Simulation summary

We ran PET-OMAD-S (machine-learned potential) on HgSr2Ge (space group P4/mmm) (P4/mmm atomic arrangement with 67% mixed pairs) and found that its volume is 28.6 Å³/atom.
We ran HSE06+D3 on C6H11Cl3O2 (space group P21/c) (under an applied pressure of 1 GPa) and found that its volume is 9.5 Å³/atom. As measured, C6H11Cl3O2 (P21/c) at ambient pressure has a volume of 10.45 Å³/atom (223 K, diffraction).
When Ga4NbO8 (space group C2/m) is calculated with N12, the density of states within about 0.4 eV of the Fermi level is 0.149 states/eV per atom.
When A15 PtV3 (under uniaxial strain of -3% in the [111] direction, other dimensions fixed) is calculated with MACE-MPA-0 (machine-learned potential), the energy relative to the unstrained cell is 12.68 meV/atom and the uniaxial stress, positive in tension is -10.06 GPa.